Computed values

With PET-OMat-S+D3(BJ) (machine-learned potential), we obtain for iron diboride (Pnma) a lowest zone-center optical phonon frequency (negative if imaginary) of 222.1 1/cm.
With DFT (r2SCAN), we obtain for ordered Sn0.5Si1.5GeC (Pm) (10 GPa) a volume of 14.5 Å³ per atom.
With SevenNet-l3i5 (machine-learned potential), we obtain for hafnium diselenide (P4_2/nmc) a volume of 23.9 Å³ per atom.
Calculations on Pb4S2SeTe (Pm) (+1.5% biaxial strain in the (100) plane) with r2SCAN+rVV10 yield a volume of 29.7 Å³ per atom.
With DFT-PBE, we obtain for CuIn2Al3O8 (Cm) ((001) plane strained biaxially by -0.8%) a lattice parameter a of 16.96 Å, a lattice parameter b of 3.243 Å, a c lattice constant of 5.792 Å, a mass per unit volume of 5.258 g cm⁻³, an average nearest-neighbor distance of 1.897 Å and a shortest Al–neighbor distance in the first coordination shell of 1.786 Å.
Calculations on zinc blende ZnSe with HSE06@PBE yield a computed lowest direct bandgap of 2.131 eV. Experiment gives it a band gap of 2.7 eV (zincblende, 298 K).
With DFT-PBE, we obtain for Ti4NbN5 (C2/m) (+1% uniaxial strain parallel to [100]) a lattice parameter a of 10.16 Å, a lattice parameter b of 3.015 Å, a c lattice constant of 7.440 Å, a mass per unit volume of 5.953 g cm⁻³, an average nearest-neighbor distance of 2.116 Å and a shortest Nb–neighbor distance in the first coordination shell of 2.181 Å.
Calculations on Ca2TiNiO6 (P4/mmm) with DFT-PBEsol (remark: doubtful) yield an average DOS within approximately ±0.2 eV of the Fermi level of 0.391 states/eV per atom.
Calculations on SrNi4Ge2 (I4/mcm) with DFT-PBE yield a magnetic moment per atom of 0.00 μB/atom.
With DFT-PBEsol, we obtain for Cs3CoBr5 (I4/mcm) a volume of 37.5 Å³ per atom. Experimentally, Cs3CoBr5 (I4/mcm) has a volume of 37.39 Å³/atom (diffraction).
With DFT-PBEsol, we obtain for NbWAl10 (R-3) a volume of 15.6 Å³ per atom.
With DFT (r2SCAN), we obtain for ZrSn2S5Se (P3m1) a computed energy band gap of 1.00 eV.
With DFT-PBEsol, we obtain for HfZr2SnO8 (P-4m2) (constrained to the HfZr2TiO8 lattice) an average nearest-neighbor distance of 2.045 Å and an average distance from the Sn site to its 4 nearest neighbors of 2.046 Å.
Calculations on Hf2ZrTiO8 (P-42m) (+2.4% biaxial strain in the (001) plane, other dimensions held) with DFT (r2SCAN) (remark: doubtful) yield an orientationally averaged effective hole mass (harmonic average) of 2.578 m_0 and an elastic strain energy of 20.15 meV atom⁻¹.
Calculations on ordered Hf0.125Ti0.875Si (Pm) (-2.4% uniaxial strain parallel to [100]) with DFT (r2SCAN) yield a distance from Si to its farthest first-shell neighbor of 2.815 Å and an average lateral strain of 0.591 %.
With HSE06@PBE, we obtain for ordered SrZr0.5Hf0.5O3 (Amm2) (starting from the monoclinic Cm structure) a computed lowest direct bandgap of 5.802 eV.
Calculations on LiCuI2 (Pmn21) with PET-OMAD-S (machine-learned potential) (remark: without LO-TO splitting) yield a highest optical phonon frequency at Γ of 308 1/cm.
With SevenNet-0 (machine-learned potential), we obtain for calcite-type nickel carbonate ((0001) plane strained biaxially by +1%) a volume of 9.3 Å³ per atom. When unstrained NiCO3 (R-3c) is measured, the volume is 9.05 Å³/atom (diffraction).
Calculations on VOTe (Pmn2_1) with DFT-PBEsol yield a magnetic moment per atom of 0.57 μB/atom.
With PBE0@PBE, we obtain for lutetium tantalate (Pc) a computed energy band gap of 6.32 eV.
With TPSS, we obtain for RhCo (R-3m) a magnetic moment per atom of 1.15 μB/atom.
Calculations on MgCdSe2 (R3m) with DFT-PBEsol yield a heat of formation of -0.88 eV per atom.
Calculations on ordered Ta0.5Nb0.5RuCo (Imm2) with PET-OMat-S (machine-learned potential) yield a heat of formation of -0.12 eV per atom.
With DFT (LDA), we obtain for BaSnO2 (P4mm) a volume of 17.3 Å³ per atom.